Sr$_6$Mn$_2$TiGe$_3$O$_{18}$ (P3m1, #156) by r²SCAN -> largest atomic moment 2.43 μB, lead of parallel spins over the best other order -51 meV per magnetic atom
Sc11W5O32 (P2) by r2SCAN+U (remark: the magnetic order is undecided) -> largest atomic moment 0.45 μB, magnetisation 0.02 T, lead of parallel spins over the best other order 0.0 meV per magnetic atom
Mg$_3$Co$_2$ (P4/mbm, #127) by r²SCAN -> largest atomic moment 1.68 μB, magnetisation 0.42 T, size of the spin polarisation at Fermi level 25 %, lead of parallel spins over the best other order 45.6 meV per magnetic atom
HgMo$_3$Te$_3$ (P6$_3$/m, #176) by r²SCAN -> largest atomic moment 0.04 μB, magnetisation 0.02 T, size of the spin polarisation at Fermi level 13 %
Mn2O3 (Pbca) by r2SCAN+U -> largest atomic moment 3.43 μB, magnetisation 1.76 T, lead of parallel spins over the best other order 10 meV per magnetic atom [experiment: ordered moment = 3.5 μB (for Mn, 2 K, neutron powder diffraction)]
Ta$_2$N$_3$ (Ia$\bar{3}$, #206) by r²SCAN (remark: the magnetic order is undecided) -> largest atomic moment 0.12 μB, magnetisation 0.06 T, size of the spin polarisation at Fermi level 13 %
PbCu7W8O32 (C2) by r2SCAN+U (remark: the magnetic order is undecided) -> largest atomic moment 0.77 μB, magnetisation 0.02 T, lead of parallel spins over the best other order -3 meV per magnetic atom
PbSb2O6-type nickel antimonate by r2SCAN+U -> largest atomic moment 1.76 μB, magnetisation 0.00 T, lead of parallel spins over the best other order -5 meV per magnetic atom [experiment: NiSb2O6 (P42/mnm): ordered moment = 1.6 μB (for Ni, 1.5 K, neutron powder diffraction)]